Computed values

Mo3Ta2Nb [Amm2, no. 38], keeping the NbW2Mo3 lattice / DFT (r2SCAN) / bulk resistivity at room temperature 5.9 micro-ohm cm
PdYLiGe [F-43m, no. 216] / DFT-PBEsol / bulk modulus B_0 98 GPa
MoW4Nb [C2/m, no. 12], under uniaxial strain of -1.5% in the [010] direction / hybrid DFT (HSE06) / DOS within ~0.2 eV of E_F 0.305 states/eV per atom / energy relative to the unstrained structure 4.288 meV per atom / uniaxial stress (tension positive) -5.461 GPa
Mg2Zn3Se5 [I-4m2] / WC / bulk modulus B_0 63 GPa
Na2Te5 [C2/m, no. 12] / DFT-PBEsol / mean atomic volume 32.3 A^3/atom
YRhAuCd [Pmmm] / rev-vdW-DF2 / mean atomic volume 19.3 A^3/atom
ZnGeO3 [Amm2], +0.8% uniaxial strain along [010] / r²SCANh / theoretical band gap 3.00 eV
BiHgLaO [P4/nmm, no. 129] / r²SCAN+rVV10 (remark: doubtful: it includes the strain energy of another functional's geometry) / ΔE_f -1.74 eV per atom
Ti3S3Se2Te [R3, no. 146], keeping the Hf3S3Se2Te lattice / HSE06+D3(BJ) / theoretical band gap 0.69 eV
Al2Pt4ScY [P-6m2, no. 187] / v2-sregTM / DOS within ~0.2 eV of E_F 0.542 states/eV per atom
Be3Fe [P4/mmm, no. 123], under uniaxial strain of +0.8% in the [110] direction / DFT (r2SCAN) (remark: not the ground state) / DOS within ~0.4 eV of E_F 0.339 states/eV per atom / max. Γ phonon freq. (computed cell) 615.7 1/cm / highest spin moment of any atom 1.710 μB / energy relative to the unstrained structure 0.394 meV per atom / uniaxial stress (tension positive) 1.896 GPa
SnPdHf [Cmcm, no. 63] / DFT (r2SCAN) / mean atomic volume 18.9 A^3/atom [expt.: SnPdHf (F-43m): volume 20.83 Å³/atom (diffraction)]
In5As4Sb [R3m, no. 160], under uniaxial strain of +1.5% in the [11-20] direction / PET-MAD-S 1.6 (machine-learned potential) / energy relative to the unstrained structure 1.262 meV per atom / uniaxial stress (tension positive) 0.943 GPa
PtAu2Sc3 [P4/mmm, no. 123] / DFT (r2SCAN) / ρ_0λ along c 15.99 10⁻¹⁶ Ω m²
MgCaGe [F-43m, no. 216] / DD-r²SCANH / theoretical band gap 1.21 eV
NiPd2Ag2 [P2/m, no. 10] / DFT (LDA) / DOS within ~0.4 eV of E_F 1.002 states/eV per atom / spin polarization near E_F -31.37 % / highest spin moment of any atom 0.563 μB